Computed values

Crystal & Space group & Case & Method & Remark & Result & measured \\
\hline
TaMoSe4 & P-6m2, no. 187 & substitutional W impurity at the Mo site, (0001)-oriented, in-plane biaxial strain of -0.75%, 1 of 4 sites doped & PET-OMAD-S (machine-learned potential) & doubtful: it includes the strain energy of another functional's geometry & substitutional energy 0.37 eV & - \\
(100)-oriented ordered Zr0.5Ti0.5O2 surface & Pmma, no. 51 & slab thickness = 7.8 Å & TPSS & doubtful: it includes the strain energy of another functional's geometry & surface energy per unit area 0.71 J/m2 & - \\
Pt5Rh3 & I4/mmm, no. 139 & - & r2SCAN & - & average volume per atom 14.7 A^3/atom & - \\
hcp platinum & - & - & PBEsol & - & theoretical energy gap 0.00 eV & Pt (Fm-3m): band gap = 0 eV (a metal, no gap) \\
scheelite-type barium tungsten oxide & I41/a, no. 88 & neutral vacant Ba site, 24-atom supercell & LDA+U & doubtful: the moment doesn't fit the electron count, so bands are partly filled on this k-mesh & total spin moment per cell 0.793 Bohr magnetons; maximum atom-resolved spin moment 0.079 Bohr magnetons & - \\
half-Heusler ScAuSn & - & substitutional Sb impurity at the Sn site, substituted fraction x = 1/8 & PBEsol & - & substitutional energy 0.42 eV & - \\
Y3ScAl2N6 & C2, no. 5 & - & PET-OMat-S (machine-learned potential) & doubtful: the cell and its end members may not have kept one structure & mixing enthalpy with respect to Immm Sc2AlN3 and Immm Y2AlN3 18.86 meV/atom & - \\
ordered Al0.75Ga0.25N & Cm, no. 8 & - & r2SCAN & - & CBM effective mass 0.28 m_0 & - \\
(11-20)-oriented InGaAsSb surface & R3m, no. 160 & slab thickness = 8.8 Å & PBE & - & conduction band minimum below the vacuum level 3.95 eV & - \\
(11-20)-oriented PbSnO2 surface & R3m, no. 160 & slab thickness = 5.7 Å & LDA & - & ionisation energy 4.65 eV & - \\
NiSi (nickel monosilicide) & Pmmn, no. 59 & (010) slab, slab thickness = 9.9 Å & PBE & - & surface energy per unit area 1.60 J/m2 & - \\
TiNbO4 & P-421m & neutral Ti vacancy, 24-atom cell, from the pure elements & LDA & doubtful & ΔE_f 4.46 eV & - \\